Computed values

Y₂CaSe₃ (P-3m1, No. 164) was studied in r²SCAN, where its spread of the superconducting gap over the Fermi surface in r2SCAN, with any correction for spin-orbit coupling equals 76 %, its London penetration depth without defects in r2SCAN, with any correction for spin-orbit coupling equals 78 nm, its coherence length without defects in r2SCAN, with any correction for spin-orbit coupling equals 544 nm, its product of λ and the phonons' mean square energy in r2SCAN, with any correction for spin-orbit coupling equals 105 meV² and its logarithmic mean energy of the phonons that couple equals 12.4 meV. Within r²SCAN, Ga₉AuPt₈Ta₈Hf (P31m, No. 157) is found to have a density of 13.43 g/cm³ and a cohesive energy of 6.02 eV/atom. Nb3As2Te2 (R3m) was studied in r²SCAN+rVV10, where its magnetic moment equals 0.00 μB/atom. The (10-12) surface of NiAs-type MgTe (P63/mmc) was studied in r²SCAN, where its surface energy equals 0.42 J/m2. RuHfP (P-62m, No. 189) was studied in GGA-PBEsol, where its bulk modulus equals 240 GPa. Within r²SCAN, GaMgLi₂ (R-3m, No. 166) is found to have a volume of 17.4 Å³/atom. Be4As2Te (I-4m2) (temperature: 300) was studied in r²SCAN, where its lattice thermal conductivity in its best direction at 300 K by the Boltzmann equation in r2SCAN equals 22.28 W/(m K), its mean lattice thermal conductivity with one isotope of each element at 300 K by the Boltzmann equation in r2SCAN equals 19.16 W/(m K), its share of the heat-carrying phonons' scattering that is by four-phonon collisions at 300 K by the Boltzmann equation in r2SCAN equals 14.5 %, its free path beyond which half of the heat is carried at 300 K by the Boltzmann equation in r2SCAN equals 51.4 nm, its lattice thermal conductivity along a at 300 K by the Boltzmann equation in r2SCAN equals 22.28 W/(m K) and its lattice thermal conductivity along b at 300 K by the Boltzmann equation in r2SCAN equals 22.28 W/(m K). AlLa₃O₆ (Cmc2₁, No. 36) was studied in r²SCAN, where its lattice thermal conductivity along a at 300 K by the Boltzmann equation in r2SCAN equals 2.90 W/(m K), its lattice thermal conductivity along b at 300 K by the Boltzmann equation in r2SCAN equals 2.28 W/(m K), its lattice thermal conductivity along c at 300 K by the Boltzmann equation in r2SCAN equals 4.09 W/(m K), its free path beyond which half of the heat is carried at 300 K by the Boltzmann equation in r2SCAN equals 40.4 nm, its mean lattice thermal conductivity with one isotope of each element at 300 K by the Boltzmann equation in r2SCAN equals 3.09 W/(m K) and its share of the heat-carrying phonons' scattering that is by four-phonon collisions at 300 K by the Boltzmann equation in r2SCAN equals 7.0 %. FeRhO3 (R3c) was studied in r²SCAN+U, where its largest atomic moment equals 3.88 μB, its magnetisation equals 0.00 T and its lead of parallel spins over the best other order equals -123 meV per magnetic atom. The (211) surface of TiB12 (Fm-3m) was studied in r²SCAN, where its surface energy equals 2.56 J/m2. Pt₅Te₆ (P-31c, No. 163) was studied in r²SCAN+D4, where its formation energy equals -0.23 eV/atom. MnLiF₃ (R-3, No. 148) was studied in a symmetry test for polarity (on r²SCAN+U's structure), where its ideal switching field equals 0 MV/cm. Within r²SCAN, from the optical spectrum, Al₇MgCu₂₄S₃₂ (Cm, No. 8) is found to have a plasma energy of the free electrons of 2.06 eV. Within r²SCAN, GaGeSiP (R3m, No. 160) is found to have a formation energy of -0.20 eV/atom. Ta3MnFe8Al4 (Pm-3m) was studied in r²SCAN, where its shear modulus equals 161 GPa and its Young's modulus equals 390 GPa. Within HSE, PbHfB₂O₆ (R-3, No. 148) is found to have a calculated least direct gap of 5.77 eV and a calculated band gap with spin-orbit coupling of 4.98 eV. Within HSE, PtSiP4 (P21/c) is found to have a calculated band gap of 0.47 eV. Within r²SCAN, C40 vanadium disilicide (P6₄22, No. 181) is found to have a volume of 12.5 Å³/atom. When it is measured, the volume is 12.82 Å³/atom (diffraction). Within HSE06, on the structure from r²SCAN+U, of the electrons alone, at long wavelengths, MnTiGeO5 (Pnnm) is found to have a birefringence of 0.195 and a refractive index of 2.026. The (11-21) surface of W₃Tl₂Te₇I₆ (P31m, No. 157) was studied in r²SCAN+rVV10 (remark: perhaps lowered by a distortion), where its surface energy equals 0.17 J/m2. The (051) surface of Co3AlSi5 (Imm2) (no spin) was studied in r²SCAN, where its surface energy equals 1.82 J/m2. Within DD-RSH-CAM with spin-orbit coupling, BiAsO3 (Cc) is found to have a calculated band gap of 4.48 eV. Within r²SCAN0, of the electrons alone, at long wavelengths, RbBa₄As₃O₁₂ (P6₃, No. 173) is found to have a refractive index of 1.618 and a birefringence of 0.003. ThAlGa₃BaN₆ (P1, No. 1) was studied in HSE, where its calculated band gap equals 3.31 eV.